DFT results

Within GGA-PBEsol, a slab cut parallel to the (001) plane of TiSi (roughly 10 Å in thickness, outermost Si sites occupied by Al) is found to have an average nearest-neighbor distance of 2.482 Å, a thickness between the outermost atoms of 9.617 Å and a substituent–host NN distance in the slab of 2.499 Å.
A sheet of WReS4 was studied in HSEsol (remark: doubtful: this k-mesh is coarse for a metal), where its work function φ equals 4.43 eV.
Within HSE, a neutral Cu vacancy (site 2 of 2) in Cu2AlGaS4 (I-4) (32-atom cell) (remark: doubtful: the moment doesn't fit the electron count, so bands are partly filled on this k-mesh) is found to have a calculated largest eigenvalue gap in the neighborhood of the Fermi level of 2.790 eV, a calculated E_LUMO − E_HOMO of 0.000 eV, a cell spin magnetic moment of 0.705 Bohr magnetons and a largest on-site spin moment of 0.090 Bohr magnetons.
Within GGA-PBEsol, ordered NaBr0.75Cl0.25 (No. 221) is found to have a cell volume per atom of 24.9 Å3/atom.
ordered Al0.5Ga1.5O3 (No. 8) was studied in PBE+D3(BJ) (remark: doubtful: it includes the strain energy of another functional's geometry), where its mixing enthalpy with respect to C2/m Ga2O3 and C2/m Al2O3 equals 9.993 meV/atom.
A 2D sheet of ZrHfS2Te2 (No. 6) (1 ML) was studied in PET-MAD-S 1.6 (machine-learned potential) (remark: doubtful: it includes the strain energy of another functional's geometry), where its enthalpy of formation equals -1.39 eV atom⁻¹.
Within r²SCAN, Cd substituting for Sc (6-fold site) in ScGaO3 (Cm) (1 in 6) is found to have a cell spin magnetic moment of 1 Bohr magnetons and a largest on-site spin moment of 0.226 Bohr magnetons.
Silicon-site gallium (site 2 of 2) in SnGe2Si3N8 (No. 5) (substitution level 1/6) was studied in mBJ, where its cell spin magnetic moment equals 1 Bohr magnetons and its largest on-site spin moment equals 0.563 Bohr magnetons.
TeO3 (No. 12) was studied in PET-OMAD-S+D3(BJ) (machine-learned potential), where its cell volume per atom equals 14.2 Å3/atom. Measurements on TeO3 (R-3c) find a volume of 11.27 Å³/atom (diffraction).
Within r²SCAN, beta-Sn3N4 is found to have a calculated band gap of 0.53 eV. In experiments on Sn3N4 (γ, spinel, Fd-3m), the band gap is 1.6 eV (direct, approximate).
Within r2SCAN+D3(BJ), V substituting for Sn in SnGe2O6 (C2/c) (1 in 4) is found to have a cell spin magnetic moment of 1 Bohr magnetons and a largest on-site spin moment of 0.750 Bohr magnetons.
Within MACE-MPA-0+D3(BJ) (machine-learned potential), a neutral zinc interstitial in ordered Cd0.5Zn0.5S (No. 156) (supercell size: 36 atoms, reference: pure elements) is found to have an energy of formation of 1.94 eV.